Al₅RuTa₂ in P4/mmm was studied in DFT-PBEsol, where its calculated Eg equals 0.00 eV.
In experiments on ZnSe (F-43m), the band gap is 2.67 eV (cubic, 300 K). Within DFT-PBEsol, zinc-blende ZnSe in F-43m is found to have a calculated Eg of 1.24 eV.
Within DFT-r2SCAN, HfNbC2 in P-6m2 is found to have a calculated Eg of 0.00 eV.
AlB2-type ZrB₂ (ε_[112̄0] = +0.8%, uniaxial) was studied in DFT-PBE, where its calculated Eg equals 0.00 eV.
Within HSE06@PBE, Ca₂BaAs₂ in P3̄m1 is found to have a calculated Eg of 2.04 eV.
Experimentally, unstrained AlN (wurtzite, P63mc) has a band gap of 6.28 eV (300 K). Within DFT-HSE06, wurtzite AlN in P63mc (+1% biaxial strain in the (0001) plane) is found to have a calculated Eg of 5.27 eV.
Experimentally, unstrained BN (cubic, F-43m) has a band gap of 6.4 eV. Within HSE03, BN in F-43m (-2.4% uniaxial strain along [110]) is found to have a calculated Eg of 5.31 eV.
In the lab, unstrained ZnS (sphalerite, F-43m) shows a band gap of 3.6 eV. zinc-blende ZnS in F4̄3m (ε_[001] = -3%, uniaxial) was studied in HSE06@PBE, where its calculated Eg equals 3.34 eV.
TiSiC₂ in P4̄m2 was studied in DFT-HSE06, where its calculated Eg equals 1.06 eV.
Al₃P₂As in P3m1 was studied in GW (G0W0 from PBEsol), where its calculated Eg equals 1.97 eV.
In experiments on SnSSe (alloy, P-3m1), the band gap is 1.59 eV (nanostructure, diffuse reflectance). Janus SnSSe in P3m1 was studied in GW (G0W0 from PBE), where its calculated Eg equals 1.29 eV.
When SiC (F-43m) is measured, the band gap is 2.39 eV (3C). Within GW (G0W0 from PBE), 3C-SiC is found to have a calculated Eg of 2.21 eV.
Within DFT-HSE06, Al₂BAs₃ in I4̄m2 is found to have a calculated Eg of 1.50 eV.
When unstrained BP (F-43m) is measured, the band gap is 2.0 eV (300 K). cubic BP (-3% axial strain along [111] at fixed cross-section) was studied in GW (G0W0 from PBE), where its calculated Eg equals 1.60 eV.
Experiment gives unstrained NaNO2 (Imm2) an optical gap of 3.22 eV (77 K, optical absorption onset). ferroelectric NaNO₂ (-0.5% isotropic strain within the (010) plane) was studied in HSE06@PBE, where its calculated Eg equals 4.34 eV.
Measurements on unstrained TiGa3 (tetragonal, I4/mmm) find a band gap of 0 eV (a metal, no gap). D022-TiGa3 in I4/mmm (+1% biaxial strain in the (001) plane) was studied in DFT-r2SCAN, where its calculated Eg equals 0.00 eV.
Experimentally, unstrained CeO2 (Fm-3m) has a band gap of 3.2 eV (bulk). cubic CeO₂ (+0.75% isotropic strain within the (001) plane) was studied in HSEsol, where its calculated Eg equals 3.44 eV.
T2-Al₂MgC₂ (+2% axial strain along [112̄0] at fixed cross-section) was studied in PBEsol+D3(BJ), where its calculated Eg equals 1.52 eV.
GaBAs₂ in R3m (-1.5% isotropic strain within the (0001) plane) was studied in LAK, where its calculated Eg equals 0.78 eV.
When unstrained Si (4H, P63/mmc) is measured, the optical gap is 1.2 eV (single crystal). hexagonal diamond Si in P63/mmc (+1.5% uniaxial strain along [11-20]) was studied in DFT-HSE06, where its calculated Eg equals 0.76 eV.
Cu₅Ca in P6/mmm was studied in DFT (LDA), where its calculated Eg equals 0.00 eV.
Rb₂CsI₃ in P3̄m1 was studied in DFT (LDA), where its calculated Eg equals 3.51 eV.
CdAs2O6 in P-31m was studied in DFT-PBEsol, where its calculated Eg equals 2.13 eV.
GaAlBAs3 in P3m1 (+1% biaxial strain in the (11-20) plane) was studied in HSE03, where its calculated Eg equals 0.69 eV.
Within PBEsol+D3(BJ), ZnCdSnTe₃ in P3m1 is found to have a calculated Eg of 0.56 eV.
Within GW (G0W0 from PBEsol), AlIn₂As₃ in I4̄m2 (keeping the In₂AlP₃ lattice) is found to have a calculated Eg of 1.67 eV.
Within WC, fluorite-type ScH2 in Fm-3m is found to have a calculated Eg of 0.00 eV.
As measured, BAs (F-43m) has a band gap of 1.82 eV (zincblende). Within PBE+D2, cubic BAs is found to have a calculated Eg of 1.19 eV.
In experiments on GaSb (F-43m), the band gap is 0.72 eV (zinc blende, 300 K, optical absorption). Within DFT-r2SCAN, zinc-blende GaSb is found to have a calculated Eg of 0.39 eV.
GaLiSi in F4̄3m was studied in MS2, where its calculated Eg equals 0.38 eV.
InCuPd₂ in P6̄m2 (keeping the Ag₂CuIn lattice) was studied in revPBE, where its calculated Eg equals 0.00 eV.
Experimentally, unstrained PtAl2 (Fm-3m) has a band gap of 0 eV (a metal, no gap). fluorite-type PtAl2 in Fm-3m (+3% biaxial strain in the (110) plane) was studied in revPBE, where its calculated Eg equals 0.00 eV.